Computed values

Formula; Symmetry; System; Method; Remark; Highest optical phonon frequency at Γ [cm⁻¹]; measured
hexagonal-diamond Ge; P63/mmc; +0.5% uniaxial strain along [11-20]; DFT (LDA); without LO-TO splitting; 297; unstrained Ge (4-layer polytype, P63/mmc): highest zone-centre phonon = 299 cm⁻¹ (powder, Raman)
B1 magnesium sulphide; -; -; DFT-PBEsol; without LO-TO splitting; 245; highest zone-centre phonon = 240 cm⁻¹ (infrared spectroscopy)
Ag5Cl3I2; Immm, orthorhombic; -; PET-OMat-S (machine-learned potential); without LO-TO splitting; 157; -
Fe6CoNi5; P4/mmm, tetragonal; -; MACE-MPA-0 (machine-learned potential); without LO-TO splitting; 245; -
alpha-tin; Fd-3m, cubic; at 1.5 GPa; DFT (LDA); without LO-TO splitting; 195; Sn (alpha (diamond cubic), Fd-3m): highest zone-centre phonon = 196.7 cm⁻¹ (film, 300 K, Raman mapping)
CdHgSTe; P3m1, trigonal; +1.6% biaxial strain parallel to (0001); PET-OMat-S+D3(BJ) (machine-learned potential); without LO-TO splitting; 252; -
Ta2VN3; P-6, hexagonal; -; MACE-MPA-0 (machine-learned potential); without LO-TO splitting; 479; -
boron nitride; -; two-dimensional (2D) nanosheet, ε = +2.4% along the shortest lattice translation, zero transverse strain; DFT-PBE; without LO-TO splitting; 1297; -
hexagonal close-packed iridium; -; +2% biaxial strain parallel to (0001); MEAM (force field); without LO-TO splitting; 273; -
Hf2N2S; P63/mmc; -; DFT-PBEsol; without LO-TO splitting; 625; -
GeSc2S2Te2; I-4m2, tetragonal; -; PET-MAD-S 1.6 (machine-learned potential); without LO-TO splitting; 254; -
LaLuO2S; P3m1, trigonal; +0.75% biaxial strain parallel to (0001); DFT-PBE; without LO-TO splitting; 676; -
Mg2Cd2TeSe3; R3m, rhombohedral; in the Mg2Zn2TeSe3 lattice; DFT-PBEsol; without LO-TO splitting; 363; -
rock-salt lanthanum phosphide; -; -; PET-OMat-S (machine-learned potential); without LO-TO splitting; 141; -
Sr6SnPbO2; Fm-3m, cubic; -; DFT-PBE; without LO-TO splitting; 302; -
wurtzite CdSe; P63mc; -; WC; without LO-TO splitting; 198; -
InGaP2; P3m1, trigonal; -1.2% biaxial strain parallel to (0001); PET-MAD-S 1.6 (machine-learned potential); without LO-TO splitting; 358; unstrained InGaP2 (alloy, F-43m): highest zone-centre phonon = 372 cm⁻¹ (infrared transmission)
GaAl2Sb3; P3m1, trigonal; uniaxial strain ε = -2.4% along [0001]; PET-OMAD-S (machine-learned potential); without LO-TO splitting; 332; -
Pb3Mg2S4Se; R3m, rhombohedral; -; MACE-MPA-0 (machine-learned potential); without LO-TO splitting; 288; -
LiNbO3-type magnesium metasilicate; -; under uniaxial strain of -2.4% in the [1-100] direction, other dimensions fixed; MACE-MPA-0 (machine-learned potential); without LO-TO splitting; 849; unstrained MgSiO3 (R-3): highest zone-centre phonon = 802 cm⁻¹ (powder, 293 K, Raman spectroscopy)
fluorite cadmium(II) fluoride; Fm-3m, cubic; -3.6% biaxial strain parallel to (001); r2SCAN+D4; without LO-TO splitting; 366; unstrained CdF2 (Fm-3m): highest zone-centre phonon = 315 cm⁻¹ (300 K, Raman scattering)
YZnNi4; Cmmm, orthorhombic; -; MACE-MPA-0 (machine-learned potential); without LO-TO splitting; 282; -
BaSrZr2O6; Pmm2, orthorhombic; -; rigid-ion Morse (force field); "doubtful; without LO-TO splitting"; 871; -
Mg3SeTe2; Imm2, orthorhombic; uniaxial strain ε = +3% along [100]; DFT-PBEsol; without LO-TO splitting; 276; -